First-principles data

Calculations on Sr3V2O8 (strontium orthovanadate) (#166) (+3% (0001) biaxial strain) with r2SCAN yield a theoretical band gap of 4.00 eV. Measurements on unstrained Sr3V2O8 (R-3m) find a band gap of 3.75 eV (powder, UV-vis diffuse reflectance).
Calculations on Ga3CuAgNi3 (#25) (+1.5% (100) biaxial strain, out-of-plane dimension fixed) with SG4 yield a theoretical band gap of 0.00 eV.
With r2SCAN, we obtain for Al7PAs2Sb4 (#160) a theoretical band gap of 0.75 eV.
Calculations on Mg2Sc2O5 (P63/mmc) with HSE12s yield a theoretical band gap of 4.83 eV.
Calculations on B19 IrW (+3.38% [001]/[100] shear strain) with HISS yield a theoretical band gap of 0.00 eV.
With PBEsol+DMFT, we obtain for Al2PtCo2IrMn2 (#74) a theoretical band gap of 0.00 eV.
Calculations on Sn3CGe2 (P-4m2) with HSE06 yield a theoretical band gap of 0.00 eV.
With r2SCAN, we obtain for Ba2SrZn3In9 (Fmm2) a theoretical band gap of 0.00 eV.